Calculated properties

rock-salt TlI / PBE / unit-cell edge length a 7.116 Å
ZrTa2C3 (Immm) / PBE / unit-cell edge length a 3.211 Å / lattice parameter b 4.551 Å / cell parameter along the c axis 9.649 Å / mass per unit volume 11.52 g/cc / mean distance to the closest neighbouring atom 2.251 Å / smallest interatomic separation 2.241 Å
Si5Ge3 (P-43m), Sb on the Si site (Sb_Si) (next to 3 Ge and 1 Si), x_Sb = 20% / PBEsol / unit-cell edge length a 5.656 Å / average distance from the impurity site to the 4 nearest atoms 2.634 Å / change in cell volume per atom 8.089 %
K2AgBiSb2 (P-4m2), Hf on the Bi site (Hf_Bi), on 1 of 4 sublattice sites / PBEsol / unit-cell edge length a 4.931 Å / cell parameter along the c axis 8.048 Å / average distance from the impurity site to the 4 nearest atoms 2.798 Å / change in cell volume per atom -1.139 %
SrPd2As2 (I4/mmm), Ba substituting for Sr, 1 in 5 / r2SCAN / unit-cell edge length a 4.417 Å / cell parameter along the c axis 10.35 Å / average distance from the impurity site to the 16 nearest atoms 3.412 Å / change in cell volume per atom 1.352 %
Fe6AlAsN2 (I-42m) / PBE / unit-cell edge length a 5.189 Å / cell parameter along the c axis 7.763 Å / mass per unit volume 7.387 g/cc / mean distance to the closest neighbouring atom 2.000 Å / smallest interatomic separation 1.886 Å
Li3TaO4 (Pmn21) / PBEsol / unit-cell edge length a 6.528 Å / lattice parameter b 5.626 Å / cell parameter along the c axis 4.854 Å
MoSSe (Pm) / PBE+D3(BJ) / unit-cell edge length a 5.560 Å / lattice parameter b 3.212 Å / cell parameter along the c axis 12.43 Å / mass per unit volume 6.193 g/cc / mean distance to the closest neighbouring atom 2.441 Å / conventional unit-cell parameter β 90.00 deg
GeSi2 (P1), Sn on the Si site (Sn_Si) (site 2 of 8), on 1 of 16 sublattice sites / PBE / unit-cell edge length a 3.955 Å / lattice parameter b 6.526 Å / cell parameter along the c axis 10.45 Å / average distance from the impurity site to the 4 nearest atoms 2.564 Å / change in cell volume per atom 2.630 %
PtZnSn2 (P-3m1) / PBE / unit-cell edge length a 4.392 Å / cell parameter along the c axis 5.232 Å / mass per unit volume 9.460 g/cc / mean distance to the closest neighbouring atom 2.702 Å / smallest interatomic separation 2.616 Å
BaSrTi2O6 (Amm2) / PBEsol / unit-cell edge length a 7.856 Å / lattice parameter b 5.594 Å / cell parameter along the c axis 5.606 Å
MnInAl (Fmmm), Ge substituting for Al, 25% Ge / PBEsol / unit-cell edge length a 5.440 Å / lattice parameter b 8.399 Å / cell parameter along the c axis 9.213 Å / average distance from the impurity site to the 10 nearest atoms 2.792 Å / change in cell volume per atom -1.112 %
Sr2GaTaO6 (I4/m) / r2SCAN / unit-cell edge length a 5.561 Å / cell parameter along the c axis 7.927 Å / mass per unit volume 7.070 g/cc / mean distance to the closest neighbouring atom 2.111 Å / smallest interatomic separation 1.978 Å; vs experiment: a = 5.575, c = 7.895 Å (298 K, diffraction)
In2Al5Ga3Sb10 (Pm) / PBEsol (remark: doubtful: the k-mesh, or the interpolation on it, may be too coarse) / unit-cell edge length a 7.605 Å / lattice parameter b 4.416 Å / cell parameter along the c axis 18.10 Å / conventional unit-cell parameter β 97.89 deg
HfZrTi2O8 (C222) / PBEsol / unit-cell edge length a 5.490 Å / lattice parameter b 10.10 Å / cell parameter along the c axis 5.490 Å
FeNiB2 (Pmn21) / PBEsol / unit-cell edge length a 3.070 Å / lattice parameter b 5.097 Å / cell parameter along the c axis 3.931 Å / mass per unit volume 7.351 g/cc / mean distance to the closest neighbouring atom 1.959 Å / smallest interatomic separation 1.852 Å